First-principles data

Calculations on rhombohedral Ca3SiO5 (#160) with DFT-LDA yield a calculated band gap of 3.19 eV.
With GAM, we obtain for monoclinic CaYLiS3 (#12) a calculated band gap of 1.82 eV.
Calculations on rhombohedral ordered Bi2Se0.5Te2.5 (#166) with HISS yield a calculated band gap of 0.83 eV.
With AM05, we obtain for rhombohedral K3SbSe3 (#160) (lattice fixed to that of K3SbTe3) a calculated band gap of 2.10 eV.
Experimentally, Ca3N2 (α, anti-bixbyite, Ia-3) has a band gap of 1.55 eV. Calculations on Ca3N2 (P-3m1) with r2SCAN meta-GGA yield a calculated band gap of 2.26 eV.
Measurements on unstrained GeSe2 (amorphous) find an optical gap of 2.25 eV. Calculations on tetragonal GeSe2 (#122) (+3% equibiaxial strain in (110)) with HSE06 hybrid DFT yield a calculated band gap of 2.68 eV.
Calculations on BaPb2V6O18 (C2) with HSE06 hybrid DFT yield a calculated band gap of 4.07 eV.
With HISS, we obtain for Be2Zn2STe3 (Pmm2) a calculated band gap of 2.63 eV.
With HISS, we obtain for WAlO4 (C2/m) a calculated band gap of 2.91 eV.
Experimentally, unstrained Mg2PN3 (Cmc21) has a band gap of 5.0 eV (powder, diffuse reflectance). Calculations on wurtzite-derived Mg2PN3 (+2% equibiaxial strain in (100)) with TM yield a calculated band gap of 3.49 eV.
With HSE06 hybrid DFT, we obtain for CdSiN2 (I-42d) (at 5 GPa) a calculated band gap of 3.17 eV.
Calculations on monoclinic Ga3TeSe2 (#8) (-0.5% equibiaxial strain in (001)) with HSE06+D3(BJ) yield a calculated band gap of 1.32 eV.
With DFT (PBEsol), we obtain for BaPtAs2 (P2/m) a calculated band gap of 0.00 eV.
Calculations on CsCl-type RhIn (+1.6% biaxial strain parallel to (110), zero out-of-plane strain) with WC yield a calculated band gap of 0.00 eV.
Calculations on trigonal HgBiAs (#156) with r2SCAN meta-GGA yield a calculated band gap of 0.00 eV.
Calculations on MnFe2CuN (P4/mmm) with DFT (PBEsol) yield a calculated band gap of 0.00 eV.
With HSE06 hybrid DFT, we obtain for monoclinic Cs2K3NaH4Cl2 (#5) a calculated band gap of 3.36 eV.
Calculations on tetragonal SrYGa (#129) with HSE06 hybrid DFT yield a calculated band gap of 0.00 eV.
Calculations on rhombohedral CuGeAsTe (#160) with DFT (PBEsol) yield a calculated band gap of 0.00 eV.
As measured, unstrained Al4C3 (R-3m) has a band gap of 3.0 eV (approximate value). Calculations on rhombohedral Al4C3 (#166) (-3% equibiaxial strain in (10-10)) with HSE06 hybrid DFT yield a calculated band gap of 1.80 eV.
With HSE06 hybrid DFT, we obtain for tetragonal CaMg2Ag2 (#139) (+2% biaxial strain parallel to (100), zero out-of-plane strain) a calculated band gap of 0.00 eV.
Calculations on tetragonal SnC (#136) (+1% strain along [001], no Poisson relaxation) with DFT (PBEsol) yield a calculated band gap of 0.95 eV.
Calculations on monoclinic Sr2NiI6 (#12) with HSE06 hybrid DFT yield a calculated band gap of 1.72 eV.
Calculations on tetragonal K2PBr5 (#107) with HSE06 hybrid DFT yield a calculated band gap of 3.13 eV.
With r2SCAN meta-GGA, we obtain for rhombohedral BaPbS2 (#166) a calculated band gap of 2.22 eV.
Calculations on rhombohedral V2IrC (#166) with mBEEF yield a calculated band gap of 0.00 eV.
With DFT-LDA, we obtain for Cd3ZnSe4 (I-42m) a calculated band gap of 0.52 eV.
In the lab, unstrained AlN (zinc blende, F-43m) shows a band gap of 5.34 eV (indirect). Calculations on AlN (F-43m) (+3% uniaxial strain along [001]) with evGW@r²SCAN yield a calculated band gap of 5.44 eV.
Calculations on In7Sn3 (C2/m) with LDA (VWN) yield a calculated band gap of 0.00 eV.
In experiments on unstrained PtS (P42/mmc), the optical gap is 0.8 eV (298 K). Calculations on tetragonal PtS (-1% uniaxial strain parallel to [100]) with DFT-LDA yield a calculated band gap of 0.34 eV.
With HSE06 hybrid DFT, we obtain for tetragonal Al2SiS (#122) (+2% uniaxial strain parallel to [100]) a calculated band gap of 1.78 eV.
With M06-SX, we obtain for In3PS3 (Cm) (on the lattice of In3AsS3) a calculated band gap of 1.59 eV.